formula & symmetry & system & method & remark & result & measured \\
\hline
GaPd$_{2}$Sb & - & slab model of the (100) surface, roughly 7 angstroms thick, using the ordered phase's crystallographic axes, outermost antimony atoms replaced by lead & PBEsol & - & electronic density of states near the Fermi level (within about 0.2 eV) 0.454 states/eV per atom & - \\
Al$_{2}$GaN$_{3}$ & Cm & neutral H at an interstitial site (H$_{\mathrm{i}}$), 24-atom simulation cell & PBE0 & doubtful: the moment doesn't fit the electron count, so bands are partly filled on this k-mesh & calculated maximum gap around the Fermi energy 2.959 eV; calculated energy separation between the highest filled and lowest empty states 0.000 eV; net μ$_{spin}$ per cell 0.750 Bohr magnetons; maximum spin magnetic moment on a single atom 0.212 Bohr magnetons & Al2GaN3 (alloy, P63mc): band gap 4.87 eV (film, optical transmittance and reflectance) \\